DFT results

crystal & space group & case & measured & functional & remark & result \\
\hline
thiospinel Cr2ZnS4 & - & - & saturation moment per atom = 0.8571 μB (single crystal, in a saturating field, 1.5 K, pulsed-field magnetisation) & PBEsol & - & magnetic moment 0.85 μ_B/atom \\
InCu2ScO4 & C2/m & - & - & r2SCAN & - & E_f -1.97 eV/atom \\
GeSi3 & P3m1 & (10-10) plane strained biaxially by +1% & - & GFN1-xTB (tight binding) & - & mean atomic volume 22.9 Å³ per atom \\
Ga2AsBi & P-4m2 & (110) plane strained biaxially by -0.75% & - & SevenNet-0 (machine-learned potential) & - & lowest optical-branch frequency at the BZ center (negative for an imaginary mode) 57.20 cm⁻¹ \\
RuRe & P3m1 & (0001) plane strained biaxially by +3% & - & PBEsol & - & electronic DOS in a window of about ±0.2 eV centered on the Fermi energy 0.764 states/eV per atom; energy difference ΔE with respect to the unstrained lattice 51.88 meV atom⁻¹; ⟨σ_∥⟩ (tension positive) 18.91 GPa \\
Sn2Cr & P6422 & - & - & PW91 & not the ground state & electronic density of states at the Fermi level N(E_F) 0.848 states/eV per atom; maximum site-projected spin moment 3.108 μB \\
Nb2TaCN2 & Immm & (001) plane strained biaxially by +3% & - & MACE-MPA-0 (machine-learned potential) & - & energy difference ΔE with respect to the unstrained lattice 21.52 meV atom⁻¹; ⟨σ_∥⟩ (tension positive) 10.32 GPa \\
AlBSb2 & R3m & - & - & PBE & - & electronic DOS in a window of about ±0.2 eV centered on the Fermi energy 0.032 states/eV per atom \\
In5ScN6 & Cm & - & - & PBEsol & - & mean atomic volume 15.2 Å³ per atom \\
Mg3CTe & Pm-3m & (001) plane strained biaxially by -1.6% & - & PBE0@PBE & - & computed smallest direct gap 1.889 eV \\
δ-MoN & P63mc & -3% [0001] uniaxial strain & - & r2SCAN & doubtful: the average over energy may be far from the value at the Fermi level itself, and can even change the other way & electronic DOS in a window of about ±0.4 eV centered on the Fermi energy 0.349 states/eV per atom \\
Ti3Ga & I4/mmm & - & - & LDA & - & electronic DOS in a window of about ±0.2 eV centered on the Fermi energy 0.922 states/eV per atom; mean magnitude of the group velocity on the Fermi surface 2.627 10⁵ m/s \\
TcOsO6 & P4/mmm & +1.5% strain along [001], no Poisson relaxation & - & PBEsol & - & mean nearest-neighbour distance 1.871 Å; minimum first-shell distance around Tc 1.867 Å; longest Tc–X distance (X = first-shell neighbor) 1.891 Å \\
NiPtFeMn & P4mm & - & - & revTPSS & - & magnetic moment 1.88 μ_B/atom \\
zinc-blende ZnS & F-43m & - & - & r2SCAN & - & E − E_WZ -2.54 meV atom⁻¹ \\
Al5PAs4 & R3m & +1% biaxial strain parallel to (0001), zero out-of-plane strain & - & GFN1-xTB (tight binding) & - & energy difference ΔE with respect to the unstrained lattice 2.117 meV atom⁻¹; ⟨σ_∥⟩ (tension positive) 1.529 GPa \\
In2PAs & Cm & -1% uniaxial strain along [100] & - & MACE-MPA-0 (machine-learned potential) & - & mean atomic volume 28.0 Å³ per atom \\
RbLiTa2O6 & Fm-3m & at 2.5 GPa & - & AM05 & - & mean atomic volume 12.4 Å³ per atom \\
α-cristobalite SiO2 & - & (001) plane strained biaxially by -1.5% & unstrained SiO2 (P41212): electronic permittivity = 2.21 (in the basal plane); unstrained SiO2 (cristobalite, P41212): refractive index = 1.49 (at 589 nm, single listed index); unstrained SiO2 (α-cristobalite, P41212): size of the birefringence = 0.003 (at 589 nm, approximate value) & PBEsol & - & direction-averaged optical dielectric constant 2.301; orientationally averaged refractive index in the long-wavelength limit 1.517; optical birefringence (extraordinary minus ordinary) -0.001 \\
Ga2AlAsSb2 & P3m1 & - & - & LDA & without LO-TO splitting & top zone-centre optical mode 361 cm⁻¹ \\
VCaSrO4 & I4mm & - & - & PBEsol & - & mean atomic volume 12.3 Å³ per atom \\
LiCaP & P-62m & - & - & rSCAN & - & hole effective mass m_h* harmonically averaged over directions 0.352 m0 \\
Na2CO3 & C2/m & - & volume = 11.39 Å³/atom (110 K, diffraction) & PET-OMAD-S (machine-learned potential) & - & mean atomic volume 11.5 Å³ per atom \\
2H-NbLiS2 & - & -3.6% strain along [11-20], no Poisson relaxation & - & PBEsol & - & computed band gap E_g 0.69 eV \\
Mg5S3Se2 & Cm & - & - & PET-OMat-S (machine-learned potential) & - & E_f -1.35 eV/atom \\
cubic CdS & F-43m & (001) plane strained biaxially by -1.5% & unstrained CdS (zincblende, F-43m): band gap = 2.4 eV (300 K, direct) & HSE06 & - & computed band gap E_g 1.82 eV \\
RhCo3 & R-3m & - & - & PBE & - & mean atomic volume 12.0 Å³ per atom \\
YSc4In2N7 & R3m & - & - & AM05 & - & hole effective mass m_h* harmonically averaged over directions 0.402 m0 \\
Cu9Ni & P-6m2 & +2% [11-20] uniaxial strain & - & MACE-MPA-0 (machine-learned potential) & - & mean atomic volume 12.0 Å³ per atom \\
VCoTe4 & P-6m2 & - & - & SevenNet-0 (machine-learned potential) & doubtful: it includes the strain energy of another functional's geometry & E_f -0.24 eV/atom \\
VPtTe4 & P2/m & - & - & PBE & doubtful: it includes the strain energy of another functional's geometry & E_f -0.28 eV/atom \\
Ru9Nb2Ta & P4/mmm & -2.4% [110] uniaxial strain & - & PBE & - & lattice constant a 3.848 Å; c-axis lattice parameter 11.84 Å; crystallographic density D_x 12.09 g/cm^3; mean nearest-neighbour distance 2.686 Å; minimum first-shell distance around Ta 2.686 Å; longest Ta–X distance (X = first-shell neighbor) 2.758 Å \\